* PdPt2Ni9 in Cmmm: EAM (force field) isotropic shear modulus μ (Hill approximation) 69.20 GPa, E_Hill 186.1 GPa
* Fe7PtPd6 in P4/mmm, (001) in-plane biaxial strain of -0.75%: SevenNet-l3i5 (machine-learned potential) E_strain 0.702 meV/atom, mean in-plane stress (negative in compression) -1.074 GPa
* TiMoMn2 in Fm-3m: PET-OMat-S (machine-learned potential) longitudinal sound velocity v_l (polycrystalline) 6.626 km/s, transverse acoustic velocity v_T in polycrystalline form 3.538 km/s, elastic Debye temperature θ_D 498.6 K
* rocksalt SnSb in Fm-3m, (001) in-plane biaxial strain of +2.4%: PBE+D3(BJ) D(E) averaged from about 0.2 eV below to about 0.2 eV above E_F 0.469 states/eV per atom, average band velocity magnitude at E_F 12.94 10⁵ m/s, E_strain 13.86 meV/atom, mean in-plane stress (negative in compression) 3.284 GPa
* TiSO5 in Pnma, +1.6% (001) biaxial strain, out-of-plane dimension fixed: DFT (PBEsol) (remark: doubtful) electron effective mass 1.08 mₑ
* FeCoPdNi in Pmmm: DFT (PBEsol) a 3.561 Å, b 3.582 Å, lattice constant c 3.693 Å, volumetric mass density 9.866 g/cm3, mean nearest-neighbour distance 2.525 Å
* Ru3Pd2Ge2Si3 in Cmmm, at 3 GPa: r2SCAN meta-GGA (remark: doubtful) D(E) averaged from about 0.2 eV below to about 0.2 eV above E_F 0.277 states/eV per atom
* Co2Ni2PtSi3 in Pm: DFT (PBEsol) magnetic moment per atom 0.1 μB per atom
* CoTiO2Br2, sheet, -1% in-plane uniaxial strain perpendicular to the shortest lattice vector: DFT-LDA (remark: doubtful) work function 5.4 eV
* In6N5P in Cm: r2SCAN meta-GGA cell volume per atom 17 Å³/atom
* beta-SnF2, -1% [100] uniaxial strain: rev-vdW-DF2 a 4.625 Å, b 5.411 Å, lattice constant c 8.238 Å, volumetric mass density 5.048 g/cm3, mean nearest-neighbour distance 2.147 Å, shortest Sn nearest-neighbour distance 2.141 Å [measured: SnF2 (P212121): a = 4.989, b = 5.139, c = 8.478 Å (powder, diffraction, on the paper's own axes); unstrained SnF2 (monoclinic, C2/c): density 4.87 g/cm³ (single crystal)]
* Ti6NiZn in Pm-3: DFT (PBEsol) ΔE_f -0.2 eV/atom
* Mn3Co3Ga2 in P-4m2: DFT (PBE) (remark: doubtful: it includes the strain energy of another functional's geometry) ΔE_f 0.0 eV/atom
* Al2NP in R3m: PET-OMat-S+D3(BJ) (machine-learned potential) (remark: without LO-TO splitting) top zone-centre optical mode 651 1/cm
* ordered Mg0.25Zn0.75S in Pmn21: SevenNet-l3i5+D3(BJ) (machine-learned potential) cell volume per atom 20 Å³/atom
* Ti2TaMoRu4 in P4/mmm: r2SCAN meta-GGA D(E) averaged from about 0.2 eV below to about 0.2 eV above E_F 1.040 states/eV per atom